Calculated properties

formula & space group & case & theory & remark & result & measured \\
\hline
GeGaAsTe & P3m1 & - & LDA & doubtful: it relaxed to a cell whose proportions differ from the given one's by over 8% & heat of formation -0.1 eV atom⁻¹ & - \\
Ti$_{3}$GaC & Cmcm & uniaxial [001] strain of -2.4%, laterally clamped & r2SCAN & - & D(E) averaged from about 0.2 eV below to about 0.2 eV above E$_{F}$ 0.608 states/eV per atom; E(ε) − E(0) 9.043 meV per atom; uniaxial tensile stress (negative in compression) -8.883 GPa & - \\
NbPt$_{2}$Se$_{3}$Te$_{3}$ & P3m1 & - & LDA & doubtful: it includes the strain energy of another functional's geometry & heat of formation -0.4 eV atom⁻¹ & - \\
Ir$_{5}$Al$_{4}$Ge & P4/mmm & +1% uniaxial deformation along [110] & v2-sregTM & doubtful & D(E) averaged from about 0.2 eV below to about 0.2 eV above E$_{F}$ 0.333 states/eV per atom & - \\
SrTe & P63/mmc & at 1.5 GPa & PET-OMAD-S+D3(BJ) (machine-learned potential) & - & V/N 34 Å^3/atom & - \\
LaPdZn$_{2}$Si & Imm2 & - & PBEsol & without LO-TO splitting & highest phonon wavenumber at q = 0 (without LO–TO splitting) 311 cm⁻¹ & - \\
A7 Sb & - & +1.12% shear, axes [1$\bar{1}$00] and [0001] & optB88-vdW & without LO-TO splitting & highest phonon wavenumber at q = 0 (without LO–TO splitting) 149 cm⁻¹ & Sb (R-3m): highest zone-centre phonon = 150 cm⁻¹ (at room temperature, by Raman spectroscopy, on crystalline antimony of 99.999% purity) \\
rhombohedral Cl₆K₂RbSc & R3̄, rhombohedral & - & PBEsol & doubtful & effective mass of electrons 5.30 m_e & - \\